Calculated properties

* ordered Hf0.5Ti1.5SiC3 in P3m1, #156, -0.75% biaxial strain in the (0001) plane: DFT-LDA volume 12.1 Å³/atom
* Zr4CdSiC2 in P-6m2, #187, on the lattice of Zr4InSiC2: DFT (PBEsol) resistivity from phonons at 300 K (in the basal plane) 36.02 μΩ cm, resistivity from phonons at 300 K (along c) 245.0 μΩ cm, electron-phonon coupling constant λ 0.645, electrons' mean free path at 300 K 4.088 nm
* Ta3Nb4 in I4/mmm, -1.5% biaxial strain in the (110) plane: mBEEF density of states within about 0.2 eV of the Fermi level 1.471 states/eV per atom
* FeAg2Cu in P4/mmm, #123: HSE06 hybrid DFT energy of formation 0.17 eV/atom
* Na2LaBiTeS3 in Pm: DFT (PBEsol) bulk modulus 38 GPa
* Pd4AuSn in C2/m, #12, +1.5% uniaxial strain along [001]: SOGGA calculated band gap 0.00 eV
* HfRu3B in Pm-3m, #221: DFT (PBEsol) volume 13.5 Å³/atom
* RbLiSe in P4/nmm: mBEEF volume 26.6 Å³/atom
* HfSn2S5Se in Cm, #8, -1.5% uniaxial strain along [001]: HSE06+D3(BJ) calculated smallest direct gap 1.680 eV
* PtN2O2 in R-3m, #166, at 1 GPa: r2SCAN+D3(BJ) volume 13.1 Å³/atom
* SnCSi6 in Pmm2, #25: HSEsol bulk modulus 101 GPa
* fergusonite YTaO4 in C2/c, #15, +3% uniaxial strain along [100]: PBE0 volume 12.3 Å³/atom; vs measured: unstrained YTaO4 (P2/c): volume 12.22 Å³/atom (diffraction)
* BaAu5 in P6/mmm, #191: HSE12s density of states within about 0.4 eV of the Fermi level 0.360 states/eV per atom, highest zone-centre vibration of the computed cell 151.2 cm⁻¹
* SrCuZn in P4/nmm, #129: PET-MAD-S 1.6 (machine-learned potential) energy of formation -0.14 eV/atom
* LaRu2Si2B in P4/mmm, #123: HSE06 hybrid DFT energy of formation -0.80 eV/atom
* Ga5Al3N7P in P3m1, #156: DFT (PBEsol) energy of formation -0.71 eV/atom
* Nb4ZnSnC2 in P-6m2, #187: DFT (PBEsol) calculated band gap 0.00 eV
* La2AgSi3 in P-6m2, #187: PET-OMat-S (machine-learned potential) energy of formation -0.62 eV/atom
* TeSnO4 in P213, #198: DFT (PBEsol) volume 16.9 Å³/atom
* CaAlLaGa in F-43m: PBEsol+D3 lowest optical phonon at the zone centre (negative if imaginary) 118.8 cm⁻¹
* Li2MgBr4 in Cmmm, #65, +0.75% shear strain between [100] and [001]: LAK energy relative to the unstrained cell 0.042 meV/atom, shear stress 0.075 GPa
* NaNiO2 in P21/c, +4.5% shear strain between [100] and [010]: vdW-DF-C09 net moment 0.25 μB/atom
* In3Al2NSb4 in R3m, #160: HSE06 hybrid DFT density of states within about 0.2 eV of the Fermi level 0.097 states/eV per atom
* ideal beta-cristobalite GeO2: PBEsol+U volume 20.9 Å³/atom; vs measured: GeO2 (P42/mnm): volume 9.26 Å³/atom (diffraction)
* ScAgAu in I4mm, #107: PET-OMat-S (machine-learned potential) lowest optical phonon at the zone centre (negative if imaginary) 103.4 cm⁻¹
* Ca4LaY3Zn4 in Cm, #8: SevenNet-0 (machine-learned potential) transverse speed of sound in a polycrystal 1.847 km/s, elastic Debye temperature 201.5 K
* ordered ZnSiPSb0.5As0.5 in P1, #1: PBEsol+D3(BJ) hole mass (harmonic mean over directions) 0.180 m_e
* Cu2MnSiSe2Te2 in Fmm2, #42: HSE06 hybrid DFT energy of formation -0.45 eV/atom
* ordered HfSiSe0.5S0.5 in P4mm, #99: DFT (PBEsol) (remark: without LO-TO splitting) top optical phonon 350 cm-1
* rock-salt MgSe in Fm-3m, #225, -3% uniaxial strain along [111], other dimensions held: PET-OMat-S (machine-learned potential) (remark: without LO-TO splitting) top optical phonon 193 cm-1
* ordered Mg0.4Cd0.2Zn0.4Se in R3m, #160, +1.5% biaxial strain in the (0001) plane: r2SCAN meta-GGA static permittivity 8.8
* La2AlSi2 in Immm, #71: MS0 density of states within about 0.2 eV of the Fermi level 0.653 states/eV per atom